We ran r2SCAN on spinel ZnFe2O4 (remark: the highest polar mode's) and found that its TO(Γ) frequency is 508 cm-1.
When A15 Cr3Ga is calculated with PBEsol, the a is 4.535 Å. As measured, it has a = 4.645 Å (Cr3Si type).
We ran r2SCAN, corrected for spin-orbit coupling on ZrGeTe4 (Cmc2_1) and found that its heat of formation is -0.6 eV atom⁻¹.
When LaCuOSe (P4/nmm) is calculated with r2SCAN, the binding energy per atom relative to free atoms is 5.52 eV atom⁻¹.
When strontium hexaferrite (SrFe12O19) is calculated with HSEsol, the spin contribution to the Fe magnetic moment is 3.97 μB and the spin contribution to the O magnetic moment is 0.39 μB.
When brownmillerite Ca2Fe2O5 is calculated with PBE0, the computed smallest valence-to-conduction band separation at the same k-point is 4.13 eV.
We ran BLYP on perovskite BaZrS3 and found that its computed smallest valence-to-conduction band separation at the same k-point is 1.16 eV. Experimentally, BaZrS3 (Pnma) has a band gap of 1.94 eV (powder).
We ran rev-vdW-DF2 on Be (P6_3/mmc) and found that its C33 is 382 GPa, its C44 is 167 GPa and its C66 is 141 GPa. Experiment gives it a C33 of 349 GPa (single crystal), a C44 of 163 GPa (single crystal) and a C66 of 132.8 GPa.
We ran PBE on rutile NiF2 (P4_2/mnm) and found that its G_iso is 40.5 GPa, its isotropic Young's modulus is 108 GPa, its polycrystalline Poisson's ratio ν is 0.333, its C11 is 131 GPa, its C12 is 96.5 GPa and its C13 is 82.7 GPa. Experimentally, it has a shear modulus of 45.9 GPa, a Poisson's ratio of 0.331 (rutile, 300 K, Hill average from single-crystal elastic constants, ultrasonic pulse), a C11 of 145 GPa (300 K, ultrasonic pulse superposition), a C12 of 110.4 GPa (300 K, ultrasonic pulse superposition) and a C13 of 90.9 GPa (300 K, ultrasonic pulse superposition).
When Ni2ZrSn (Fm-3m) is calculated with PBEsol, the longitudinal sound speed cl is 5.12 km/s, the transverse elastic wave velocity is 2.41 km/s and the Debye temperature θD is 322 K. Measurements on it find a Debye temperature of 318 K (Heusler).
When scheelite-type BaMoO4 is calculated with MS2, the bulk modulus B0 is 61 GPa. When it is measured, the bulk modulus is 56 GPa (scheelite, high-pressure synchrotron powder X-ray diffraction).
We ran revPBE+D3 on Fe2As (P4/nmm) and found that its a is 3.530 Å and its cell parameter along the c axis is 5.846 Å. As measured, it has a = 3.634, c = 5.985 Å (Cu2Sb type).